formula  symmetry  experiment  method  remark  result
MnCo3  Pmmm  Co0.75Mn0.25 (alloy, Fm-3m): ordered moment = 0.6 μB (for Co, average moment)  r²SCAN  -  density of electronic states g(E) within roughly 0.2 eV on either side of the Fermi level 0.719 states/eV per atom; ⟨v_F⟩ 3.296 10⁵ m/s; spin polarization around the Fermi energy -60.07 %; maximum spin magnetic moment on a single atom 3.321 μ_B
Tl6TaNbS4Se4  Cmm2  -  WC  doubtful  CBM effective mass 0.98 m_0